Computed values

* CaSe2 (space group I4/mmm, no. 139): PBEsol+D3 frequency of the lowest Γ-point optical mode (negative values denote imaginary frequencies) -36.22 1/cm
* NbO4W (space group P2_1/c, no. 14): DFT-PBEsol D(E) averaged from about 0.4 eV below to about 0.4 eV above EF 0.434 states/eV per atom
* ordered Nb0.25Ta0.75P (space group Pm, no. 6), [100] axis strained uniaxially by -1.2%: DFT-PBE lattice parameter a 5.972 Å, unit-cell parameter b 3.359 Å, c lattice constant 6.465 Å, density 9.726 g/cm³, avg. NN distance rNN 2.495 Å, shortest center-to-vertex distance in the Nb coordination polyhedron 2.496 Å
* Al2N7Sc5 (space group C2/m, no. 12): SevenNet-l3i5 (machine-learned potential) formation energy per atom -1.68 eV atom⁻¹
* ordered NiGe0.5Si0.5 (space group Pmm2, no. 25): DFT-PBEsol D(E) averaged from about 0.4 eV below to about 0.4 eV above EF 0.290 states/eV per atom
* Y2GaAl3N6 (space group P3m1): DFT (LDA) (remark: doubtful) ε∞ (isotropic average) 7.911, direction-averaged n(0) 2.813
* Mo2GeC (space group P3m1): DFT (LDA) computed VBM–CBM gap 0.00 eV
* Mn2Ta2O7 (space group Fd-3m), spins ferromagnetic: DFT-PBE formation energy per atom -2.18 eV atom⁻¹
* Ni3Si (space group Pm-3m): SevenNet-0 (machine-learned potential) (remark: without LO-TO splitting) highest-frequency Γ mode without LO–TO splitting 280 1/cm
* ZrSi2 (zirconium disilicide) (space group I4/mmm, no. 139): PET-OMAD-S (machine-learned potential) volume 16.1 Å3/atom [measured: ZrSi2 (Cmcm): volume = 16.71 Å³/atom (diffraction)]
* ScNi6AsP3 (space group P-6m2): WC D(E) averaged from about 0.4 eV below to about 0.4 eV above EF 0.539 states/eV per atom
* Al3C5Ta3 (space group P6_3/mmc, no. 194): DFT-PBE D(E) averaged from about 0.4 eV below to about 0.4 eV above EF 0.249 states/eV per atom
* TaSe2 (tantalum diselenide), two-dimensional (2D) nanosheet, lattice fixed to that of MoSe2: DFT-r2SCAN D(E) averaged from about 0.2 eV below to about 0.2 eV above EF 0.862 states/eV per atom
* HfMg4N4 (space group P-43m, no. 215): DFT-PBE hole effective mass mh* harmonically averaged over directions 1.241 m₀
* AsGaIn2Y2 (space group Amm2, no. 38), under 1 GPa: DFT (LDA) volume 21.4 Å3/atom
* ordered In0.5Al0.5N (space group Pna2_1, no. 33): mBJ computed VBM–CBM gap 2.52 eV [measured: In0.5Al0.5N (alloy, wurtzite, P63mc): optical gap = 2.56 eV (film, sputtered on sapphire, degenerate n-type 10^20-10^21 cm-3, Burstein-Moss shifted)]